Nb6C2ON3 (space group Cm), +2.4% biaxial strain in the (001) plane by SevenNet-l3i5 (machine-learned potential) -> mean atomic volume 12.1 Å³/atom
TiO (space group P-62m) by PET-MAD-S 1.6 (machine-learned potential) -> mean atomic volume 10.3 Å³/atom; vs experimental value: TiO (Fm-3m): volume = 9.11 Å³/atom (diffraction)
AlCu2GaO4 (space group P-3m1, #164), at 4 GPa by r²SCAN -> mean atomic volume 10.2 Å³/atom
Ca6Ge2O (space group Fm-3m) by SG4 -> mean atomic volume 24.0 Å³/atom
BBiO4Sr (space group C2/m, #12) by SevenNet-l3i5 (machine-learned potential) -> mean atomic volume 14.6 Å³/atom
Cl2CsCu (space group P4/nmm, #129) by MACE-MPA-0 (machine-learned potential) -> mean atomic volume 28.7 Å³/atom
Co3Al2 (space group R-3m) by HSE (remark: doubtful) -> mean atomic volume 13.5 Å³/atom
AlGa2In2P5 (space group I-4m2, #119) by r2SCAN+rVV10 -> mean atomic volume 22.2 Å³/atom
CHf3Pb (space group Cmcm, #63) by r2SCAN+rVV10 -> mean atomic volume 18.5 Å³/atom
In2S2Te (space group Cc, #9) by SCAN+rVV10 -> mean atomic volume 29.9 Å³/atom
Sc2Au2CdCu (space group I4/mmm) by BEEF-vdW -> mean atomic volume 18.9 Å³/atom
Y2ZrZn3 (space group C2/m) by DFT-LDA -> mean atomic volume 19.4 Å³/atom
Al2Ga2InP5 (space group Imm2, #44) by AM05 -> mean atomic volume 21.3 Å³/atom
In2O6Zn3 (space group R3m, #160), +3% biaxial strain in the (0001) plane by GGA-PBEsol -> mean atomic volume 13.1 Å³/atom
SSr3Te2 (space group I4/mmm, #139) by DFT-LDA -> mean atomic volume 32.1 Å³/atom
LiIrSe2 (space group R-3m) by WC -> mean atomic volume 18.3 Å³/atom
HfN2Zn (space group P3m1, #156) by r²SCAN -> mean atomic volume 12.0 Å³/atom
As6Ga5In3P2 (space group R3m, #160), at 1 GPa by r²SCAN -> mean atomic volume 23.9 Å³/atom
BiK2Li4Sb (space group Pmm2, #25), -1.5% uniaxial strain along [001] by MACE-MPA-0 (machine-learned potential) -> mean atomic volume 28.5 Å³/atom
Al3AsSb2 (space group P3m1, #156) by TPSS -> mean atomic volume 27.6 Å³/atom
MoO6Sr3 (space group C2/m, #12) by vdW-DF3-opt1 -> mean atomic volume 14.6 Å³/atom
RhSn2 (space group Fm-3m, #225), -2% biaxial strain in the (001) plane by r2SCAN+rVV10 -> mean atomic volume 20.8 Å³/atom; vs experimental value: unstrained RhSn2 (I4/mcm): volume = 19.37 Å³/atom (diffraction)
BeCl4Cu2 (space group I-42m, #121) by HSE -> mean atomic volume 21.1 Å³/atom
HfN2Ru (space group Pmma, #51) by PET-OMAD-S (machine-learned potential) -> mean atomic volume 10.5 Å³/atom